Computed values

K2SnSe3 (P-1) (-1.5% biaxial strain in the (001) plane, other dimensions held) was studied in RS-DDH, where its calculated Eg^dir equals 3.209 eV.
GaAsSiTe (P3m1) was studied in LDA, where its average volume per atom equals 24.6 Å³/atom.
ordered K0.5Na0.5MgAs (P4mm) was studied in rMGGAC (remark: doubtful), where its hole effective mass mh* harmonically averaged over directions equals 0.531 m0.
Within HSE06, BiPO4 (I41/a) (on the lattice of BiVO4) is found to have a calculated Eg^dir of 4.599 eV.
CdGaAsS (R3m) was studied in PBEsol, where its heat of formation equals -0.46 eV atom⁻¹.
Within r2SCAN, NiAg (R-3m) (remark: without LO-TO splitting) is found to have an ω_max(Γ) of 269 cm-1.
Within SevenNet-l3i5 (machine-learned potential), IrPdNi2Si2 (P4mm) is found to have a shear modulus (VRH average) of 57.43 GPa, a Hill-averaged Young's modulus of 160.1 GPa, a second-order elastic constant C11 of 306.9 GPa, a second-order elastic constant C12 of 233.5 GPa, a second-order elastic constant C13 of 198.8 GPa and a second-order elastic constant C33 of 383.2 GPa.
LiTiRhPb (F-43m) (uniaxial [001] strain of -0.5%) was studied in PBEsol+DMFT, where its calculated Eg equals 0.88 eV.
Within PET-OMat-S (machine-learned potential), Rb2PtSe2 (Immm) (+2.4% biaxial strain in the (100) plane) is found to have an elastic strain energy of 5.220 meV atom⁻¹ and a ⟨σ∥⟩ (tension positive) of 1.095 GPa.
Sr2Fe3O5 (Cmmm) was studied in r2SCAN, where its density of states within about 0.2 eV of the Fermi energy equals 0.206 states/eV per atom, its electron spin polarization in an energy window around EF equals -63.23 % and its largest local spin magnetic moment μ_spin equals 3.405 Bohr magnetons.
As2SSe2 (R-3m) (-1.5% equibiaxial strain in (0001)) was studied in r2SCAN+D3(BJ), where its average volume per atom equals 21.6 Å³/atom.
La3As2Bi (P-3m1) was studied in MACE-MPA-0 (machine-learned potential), where its wavenumber of the lowest-lying optical phonon at the Brillouin zone centre (negative if imaginary) equals 65.21 cm-1.
Within HSE06, CaLiAs (I4/mmm) is found to have a shear modulus (VRH average) of 24.95 GPa, a Hill-averaged Young's modulus of 62.94 GPa, a second-order elastic constant C11 of 104.5 GPa, a second-order elastic constant C12 of 19.19 GPa, a second-order elastic constant C13 of 12.21 GPa and a second-order elastic constant C33 of 99.95 GPa.
Pt4Ni6LiAu (I4/mmm) was studied in PBEsol, where its heat of formation equals -0.09 eV atom⁻¹.
Te (P3121) was studied in HSE06, where its calculated Eg^dir equals 1.080 eV. Experiment gives it a band gap of 0.33 eV.
Within LDA, YCo2Ge2 (I4/mmm) (-3% equibiaxial strain in (001)) is found to have a density of states within about 0.2 eV of the Fermi energy of 0.470 states/eV per atom, an elastic strain energy of 21.18 meV atom⁻¹ and a ⟨σ∥⟩ (tension positive) of -7.990 GPa.
Within r2SCAN, VP (P-6m2) is found to have a density of states within about 0.4 eV of the Fermi energy of 0.444 states/eV per atom, a direction-averaged Drude plasma frequency of 2.313 eV, an intraband plasma energy for polarisation parallel to the basal plane of 2.043 eV, an ωp ∥ c of 2.774 eV, a directionally averaged resistivity–mean free path product of 30.97 10⁻¹⁶ Ω m² and a basal-plane ρλ of 36.31 10⁻¹⁶ Ω m².
Al3PAs2 (I-4m2) (-0.8% biaxial strain in the (110) plane) was studied in PET-OMat-S+D3(BJ) (machine-learned potential), where its average volume per atom equals 21.7 Å³/atom.
Within rSCAN, NaAlAsH (P63mc) (at p = 6 GPa) is found to have an average volume per atom of 16.3 Å³/atom.
BaAu2Sn2 (I4/mmm) was studied in PBEsol, where its B0 equals 68 GPa.
NaCaLuH6 (P-6) was studied in HSE06, where its calculated Eg^dir equals 4.777 eV.
Within r2SCAN, LiCa2NS (P4/mmm) is found to have a calculated Eg of 1.39 eV.
Within r2SCAN, Gd3Na2InS6 (C2/m) is found to have a B0 of 45 GPa.
Fr2TlGaCl6 (Fm-3m) was studied in HSE06, where its calculated Eg^dir equals 4.267 eV, its hole effective mass mh* harmonically averaged over directions equals 0.726 m0, its shear modulus (VRH average) equals 8.04 GPa, its Hill-averaged Young's modulus equals 21.15 GPa, its second-order elastic constant C11 equals 37.45 GPa and its second-order elastic constant C12 equals 9.96 GPa.